LiAgSe (P2$_1$, No. 4) / PBEsol / volume: 18.2 Å³/atom
HfZr2TiO8 (Pm), -0.75% biaxial strain in the (100) plane / PBEsol / volume: 11.0 Å³/atom
Tl$_2$CoGe$_2$O$_6$ (C222$_1$, No. 20) / PBE+U / lattice constant a: 6.685 Å / lattice constant b: 10.08 Å / lattice constant c: 11.09 Å
SiIn (I$\bar{4}$m2, No. 119) / WC / calculated band gap: 0.00 eV
NbSnO$_4$ (P2/c, No. 13) / MACE-MPA-0 (machine-learned potential) / energy of formation: -2.21 eV/atom
ZnAl (Fd$\bar{3}$m, No. 227) / PBE / density of states within about 0.2 eV of the Fermi level: 0.351 states/eV per atom / mean Fermi velocity: 13.29 10⁵ m/s
ZnSnO$_3$ (R3c, No. 161), (0001) plane strained biaxially by +3%, remaining dimensions unchanged / PBE / hole mass (harmonic mean over directions): 3.361 m_e / energy relative to the unstrained cell: 24.80 meV/atom / mean in-plane stress, positive in tension: 10.92 GPa
Y$_2$GeSiO$_7$ (Cm, No. 8) / SevenNet-l3i5 (machine-learned potential) / lowest optical phonon at the zone centre (negative if imaginary): 91.48 cm⁻¹
Zr$_2$TaNb$_2$N$_5$ (Imm2, No. 44), under uniaxial strain of +1% in the [100] direction / PBE (remark: doubtful) / energy relative to the unstrained cell: 1.009 meV/atom
Ba3TiO5 (I4/mcm) / PBE (remark: doubtful) / hole mass (harmonic mean over directions): 1.333 m_e
FeSi-type RuSi (P213) / PBE (remark: without LO-TO splitting) / top optical phonon: 433 cm-1
Ba$_2$RuPbO$_6$ (P4/mmm, No. 123) / MACE-MPA-0 (machine-learned potential) (remark: without LO-TO splitting) / top optical phonon: 619 cm-1
CaMgH4 (P21/m), -1.5% biaxial strain in the (010) plane / PET-OMat-S (machine-learned potential) / energy relative to the unstrained cell: 1.221 meV/atom / mean in-plane stress, positive in tension: -1.218 GPa
ordered K$_{0.5}$Li$_{0.5}$NbO$_3$ (R3, No. 146) / MACE-MPA-0 (machine-learned potential) / shear modulus (Hill average): 28.41 GPa / Young's modulus (Hill average): 71.74 GPa / elastic constant C11: 162.7 GPa / elastic constant C12: 72.62 GPa / elastic constant C13: 17.59 GPa / elastic constant C33: 40.23 GPa
PtNiGeSi (Pmn2$_1$, No. 31), -1.2% isotropic strain within the (001) plane / PBEsol / lattice constant a: 3.452 Å / lattice constant b: 5.448 Å / lattice constant c: 5.927 Å / density: 10.56 g/cm³ / mean distance to the nearest neighbour: 2.393 Å / shortest distance from Ni to its first shell of neighbours: 2.369 Å
ZnTe / GW (G0W0 from PBE) / calculated smallest direct gap: 2.314 eV; vs experiment: band gap = 2.25 eV (cubic, 300 K)
Hg2ZnTe3 (C2), +1% uniaxial strain along [100] / PBE / volume: 31.8 Å³/atom
InGa2AlSe4 (P3m1), +2% biaxial strain in the (0001) plane, other dimensions held / PBE+D3(BJ) / mean distance to the nearest neighbour: 2.532 Å / shortest distance from In to its first shell of neighbours: 2.628 Å / longest distance from In to its first shell of neighbours: 2.664 Å
ZnSe / PBE / volume: 23.6 Å³/atom; vs experiment: volume = 22.76 Å³/atom (diffraction)
K$_2$Se (P6$_3$/mmc, No. 194), at the lattice parameters of K$_2$S / HSE06@PBE / calculated smallest direct gap: 3.489 eV
rock-salt ScN (Fm$\bar{3}$m, No. 225), +1.5% isotropic strain within the (001) plane / PBEsol / density: 4.280 g/cm³ / mean distance to the nearest neighbour: 2.220 Å / shortest distance from N to its first shell of neighbours: 2.220 Å / longest distance from N to its first shell of neighbours: 2.270 Å / strain normal to the (001) plane: -0.724 %; vs experiment: unstrained ScN (B1, Fm-3m): density = 4.21 g/cm³
rock-salt TlBr, under uniaxial strain of -1.2% in the [001] direction / PBEsol / density: 6.752 g/cm³ / mean distance to the nearest neighbour: 3.240 Å / shortest distance from Tl to its first shell of neighbours: 3.240 Å / longest distance from Tl to its first shell of neighbours: 3.285 Å / mean transverse strain: 0.158 %; vs experiment: unstrained TlBr (CsCl type, Pm-3m): density = 7.56 g/cm³
ordered W$_{0.5}$Mo$_{0.5}$O$_3$ (Cmcm, No. 63), Cmcm-ordered, unlike-pair fraction 100% / PBEsol / volume: 13.9 Å³/atom
CoGe (Pm$\bar{3}$m, No. 221), at the lattice parameters of CoFe / SevenNet-l3i5 (machine-learned potential) / elastic constant C11: 237.9 GPa / elastic constant C12: 245.6 GPa / elastic constant C44: 70.38 GPa